Fe2NaO3 (space group P-3m1) by r2SCAN+rVV10 -> average volume per atom 10.2 A^3/atom [measured: volume = 10.42 Å³/atom (diffraction)]
Co2NdGe2 (space group I4/mmm) by DFT-PBE -> average volume per atom 16.7 A^3/atom
MnKF4 (space group P-1) by DFT-PBEsol -> average volume per atom 15.2 A^3/atom [measured: MnKF4 (P21/c): volume = 14.23 Å³/atom (diffraction)]
CsCuPdF5 (space group Imma) by DFT (r2SCAN) -> average volume per atom 16.6 A^3/atom
K2S2O6 (space group P-3m1) by DFT-PBE -> average volume per atom 17.2 A^3/atom [measured: K2S2O6 (P321): volume = 17.40 Å³/atom (diffraction)]
Al3LuSe6 (space group P622) by r2SCAN+rVV10 -> average volume per atom 34.5 A^3/atom
SrEuAs (space group I4/mmm) by DFT (r2SCAN) -> average volume per atom 30.5 A^3/atom
Mg(BF4)2 (space group C2/m) by r2SCAN+rVV10 -> average volume per atom 11.0 A^3/atom
AlRh4Ta3 (space group P4/mmm) by DFT-PBE -> average volume per atom 15.4 A^3/atom
Ir2ScLi (space group Fm-3m) by DFT-PBE -> average volume per atom 14.8 A^3/atom
Li2SrCa3 (space group P6/mmm) by DFT (r2SCAN) -> average volume per atom 41.2 A^3/atom
BaLu2PdO5 (space group P4/mbm) by DFT (r2SCAN) -> average volume per atom 13.3 A^3/atom
GaCu2Li (space group Fm-3m) by DFT (r2SCAN) -> average volume per atom 12.3 A^3/atom
In5CuTe8 (space group C2) by r2SCAN+rVV10 -> average volume per atom 34.0 A^3/atom
Li2BC5 (space group Cmcm) by DFT-PBE -> average volume per atom 7.8 A^3/atom
PbAs2S4 (space group P1) by DFT-PBE -> average volume per atom 30.2 A^3/atom [measured: PbAs2S4 (Pnma): volume = 23.16 Å³/atom (diffraction)]